Calculated properties

Crystal, Symmetry, Case, Functional, Remark, Net moment [μB per atom], measured
CoMg, No. 221, -, LDA, -, 0.27, -
TiMnTe4, P-3m1, -, HSE06, -, 0.52, -
NaRhF6, No. 148, -1.6% (0001) biaxial strain, PBEsol, -, 0.25, -
CoNi3Al2, No. 10, -, PBEsol+SOC, -, 0.27, -
Mn2As, No. 129, -, PBEsol+SOC, -, 1.62, -
ZrCoNiSi2, No. 119, -, LAK, -, 0.29, -
Fe2Si, No. 164, +0.5% (0001) biaxial strain, LDA, -, 0.63, -
LaMn2Sb2, No. 164, -, r2SCAN+SOC, -, 0.00, -
Ni7Al, I4/mmm, +1.5% biaxial strain in the (100) plane, r2SCAN, -, 0.48, -
TiFeO3, No. 38, -, AM05, -, 0.80, -
CoNiCuIn, Pmmm, -, optB86b-vdW, -, 0.22, -
ZrCo2Sn, I4/mmm, -, vdW-DF-cx, -, 0.51, ZrCo2Sn (Fm-3m): saturation moment per atom 0.378 μB (at 4.2 or 5 K)
ZrCoPtZn, F-43m, -, PBEsol, -, 0.24, -
V3MoO6, No. 146, -, HSE06, doubtful, 0.30, -
FeCo3B2, No. 42, -, r2SCAN, -, 1.10, -
VB2F8, C2/m, -, HSE06+D3(BJ), -, 0.27, -
Na2InRhCl6, R3, -, r2SCAN, -, 0.20, -
Cu2NiPbO4, No. 10, lattice fixed to that of Cu2NiSnO4, PBEsol+SOC, -, 0.25, -
CuCoP, No. 129, -, r2SCAN+rVV10, -, 0.13, -
CaCrF6, No. 148, -, LDA+U, -, 0.25, -
Pd7Fe, No. 225, -, r2SCAN, -, 0.76, -
Sm3CoSn, No. 221, -, PBEsol+SOC, doubtful, 3.35, -
HfVF6, No. 225, -, LAK, -, 0.38, -
inverse Heusler Fe2CoSi, -, +1.5% (001) biaxial strain, HISS, "doubtful: the run may have ended in a false, metastable or unconverged electronic or spin state", 1.79, "unstrained Fe2CoSi (F-43m): saturation moment per atom 1.3 μB (polycrystal, 1.8 K, SQUID magnetometry)"
ilmenite-type NaMnCl3, -, -1.5% (11-20) biaxial strain, PBEsol, -, 1.00, -
MnPt8, No. 139, "+4.5% shear, axes [100] and [001]", HISS, -, 0.88, -
VInAsF6, No. 143, lattice fixed to that of VInSbF6, PBEsol, -, 0.33, -
MnPdNi4, No. 216, -, PBEsol, -, 0.88, -
FeTaTeSe2, No. 6, -, r2SCAN, not the ground state, 0.59, -
BaFe2Si2N, No. 139, -, r2SCAN+SOC, -, 0.59, -
Mo2Co3Ni, P-6m2, -, PBEsol, doubtful, 0.30, -
Co3Ni, No. 221, -, LDA, -, 1.37, -